First-principles data

## 2H-molybdenum(IV) telluride [P6₃/mmc]
DFT (LDA) results
harmonic average of the effective mass of holes over crystal directions: 1.548 mₑ

## AlInS3 [R3c]
DFT-PBEsol results
ΔH_f: -0.83 eV/atom

## aluminium arsenide(110) slab, 4.1 Å thin film
PBEsol+D3 results
surface energy γ: 0.84 J/m²

## Cd3SSe2 [P-3m1]
MS2 results
remark: doubtful: the average over energy may be far from the value at the Fermi level itself, and can even change the other way
density of states within about 0.4 eV of the Fermi energy: 0.213 states/eV per atom

## MoSi₃C₄(112̄0) slab [P3m1], 6.2 Å thin film
DFT-PBEsol results
average nearest-neighbour interatomic distance: 1.831 Å
film thickness measured between the outermost atomic centers: 4.950 Å
shortest interatomic contact: 1.761 Å

## L12 TiCo₃(111) slab, 4.1 Å thin film
DFT-r2SCAN results
remark: doubtful
density of states within about 0.2 eV of the Fermi energy: 1.107 states/eV per atom
spin polarization around the Fermi energy: -71.40 %
maximum atom-resolved spin moment: 1.561 Bohr magnetons

## Zn₄Hg₄S₄Te₃Se [P3m1]
MACE-MPA-0 (machine-learned potential) results
ΔH_f: -0.38 eV/atom

## SnO2 [P3221], (0001) surface, 12.8 Å film
HSE06@PBE results
computed bandgap energy: 2.98 eV
lab value: SnO2 (P42/mnm): band gap = 3.5 eV (n-type electrode)

## titanium tantalum aluminum carbide (TiTaAlC) [P3̄m1], (101̄0) surface, 13.3 Å thin film
PET-OMat-S (machine-learned potential) results
surface energy γ: 2.67 J/m²

## D022 TaAl3 [I4/mmm], (100) surface, 15.3 Å film
DFT-r2SCAN results
computed bandgap energy: 0.00 eV
lab value: bulk TaAl3 (I4/mmm): band gap = 0 eV (metallic, no gap)

## AlB2-type zirconium boride [P6/mmm], neutral Bᵢ, supercell of 24 atoms, under boron-rich conditions
DFT-r2SCAN results
formation enthalpy: 6.32 eV

## BiSb₅Se₃Te₆ [Cm], nanosheet, 1-layer
PBE+D3(BJ) results
electron affinity: 4.29 eV

## ordered AlAs₀.₅Sb₀.₅ [Cm]
MACE-MPA-0 (machine-learned potential) results
ΔH_f: -0.30 eV/atom

## Ti₃Co₃Si₂Ge [P6̄]
DFT-r2SCAN results
density of states within about 0.4 eV of the Fermi energy: 0.634 states/eV per atom
spin polarization around the Fermi energy: 7.55 %
maximum atom-resolved spin moment: 0.442 Bohr magnetons

## tungsten molybdenum silicide (W₂Mo₃Si₃) [C2/c], Bi(Si) (next to 4 Mo, 2 Si and 4 W), substitution level 1/12
DFT-PBEsol results
density of states within about 0.4 eV of the Fermi energy: 0.615 states/eV per atom

## Ge18SnSi [Cm]
GFN1-xTB (tight binding) results
longitudinal wave velocity of the polycrystalline aggregate: 4.758 km s⁻¹
transverse sound velocity v_t of the polycrystalline aggregate: 2.533 km s⁻¹
θ_D from the mean sound velocity: 289.7 K

## PbSi₃C₄ [P4̄3m]
PET-MAD-S 1.6 (machine-learned potential) results
mean atomic volume: 12.1 Å³ per atom

## Ge₂BiSbTe₅(010) slab [Cm], 12.3 Å thin film
DFT-PBEsol results
electron affinity: 3.94 eV

## tungsten iron cobalt phosphide (WFeCo₂P₂) [Pmn2₁], (100) surface, 5.4 Å thin film
DFT-PBEsol results
net spin moment: 0.14 Bohr magnetons per atom

## cesium potassium selenide (CsKSe) [F4̄3m], (110) surface, 14.2 Å thin film
revTPSS results
remark: doubtful: it includes the strain energy of another functional's geometry
surface energy γ: 0.16 J/m²

## B20 ruthenium monosilicide(001) slab, 4.7 Å thin film
PET-MAD-S 1.6+D3(BJ) (machine-learned potential) results
surface energy γ: 2.65 J/m²

## stishovite (SiO2) [P42/mnm]
PBE0@PBE results
computed direct gap E_g,dir: 7.905 eV
lab value: optical gap = 8.75 eV (single crystal, 290 K, optical absorption threshold)

## zirconium oxide, thin (100)-oriented layer, thickness ≈ 8 Å
HSE06@PBE results
computed direct gap E_g,dir: 5.498 eV

## ordered Zr₀.₅Ti₀.₅Si(100) slab [Pmn2₁], 7.5 Å thin film
DFT-PBEsol results
remark: doubtful: it includes the strain energy of another functional's geometry
surface energy γ: 2.07 J/m²

## AuAg₉In₂ intermetallic [P4/mmm]
SevenNet-l3i5 (machine-learned potential) results
bulk elastic modulus: 85 GPa

## HfTiO4 [P21/m]
DFT-PBE results
theoretical density: 7.280 g cm⁻³
average nearest-neighbour interatomic distance: 1.984 Å
a-axis length: 5.343 Å
b: 3.427 Å
lattice parameter c: 7.439 Å
conventional unit-cell parameter β: 103.5 deg
lab value: HfTiO4 (Pbcn): density = 7.21 g/cm³

## ordered W₀.₅Mo₀.₅O₃ [Pm]
optB88-vdW results
remark: doubtful
harmonic average of the effective mass of holes over crystal directions: 1.752 mₑ

## CoPd intermetallic [Fd3̄m], (001) surface, 5.6 Å thin film
DFT-PBE results
average nearest-neighbour interatomic distance: 2.475 Å
film thickness measured between the outermost atomic centers: 3.883 Å
shortest interatomic contact: 2.285 Å

## In5N2P3 [Imm2]
DFT-PBEsol results
a-axis length: 3.883 Å
b: 19.80 Å
lattice parameter c: 5.423 Å
theoretical density: 5.536 g cm⁻³
average nearest-neighbour interatomic distance: 2.310 Å
shortest interatomic contact: 2.179 Å

## filled skutterudite LaRu₄P₁₂
DFT-PBEsol results
density of states within about 0.4 eV of the Fermi energy: 0.216 states/eV per atom

## monoclinic GaAlO₃
MACE-MPA-0 (machine-learned potential) results
mean atomic volume: 10.2 Å³ per atom

## In5Al2As5Sb2 [R3m]
DFT-r2SCAN results
a-axis length: 4.330 Å
lattice parameter c: 74.26 Å